DFT results

[PBEsol+D3(BJ)] α-NaH2N, under uniaxial strain of +3% in the [001] direction: volume = 10.2 Å³ per atom [experiment: unstrained NaH2N (Fddd): volume = 11.79 Å³/atom (diffraction)]
[GFN1-xTB (tight binding)] tetragonal Ti2CN (No. 123), pressure: 4 GPa (remark: without LO-TO splitting): highest zone-center phonon frequency = 520 cm⁻¹